DD-r²SCANH gives tetradymite-type Bi2Se2Te a computed direct band gap of 1.206 eV. As measured, Bi2Se2Te (alloy, R-3m) has a band gap of 0.25 eV (ARPES at 10-80 K).
HSE06 hybrid DFT gives Cd5S2Te3 in R3m, rhombohedral a computed direct band gap of 0.900 eV.
HSE06+D3(BJ) gives 2H-SnS2 in P-3m1 (+0.75% shear strain between [1-100] and [0001]) a computed direct band gap of 2.862 eV, an E_strain of 0.046 meV per atom and a τ_shear of 0.104 GPa. In the lab, unstrained SnS2 (P-3m1) shows a smallest direct gap of 2.88 eV (optical measurement).
HSE06 hybrid DFT predicts that ZnBe3S2Se2 in R3m, rhombohedral (biaxially strained by -3% in the (0001) plane) has a computed direct band gap of 3.393 eV.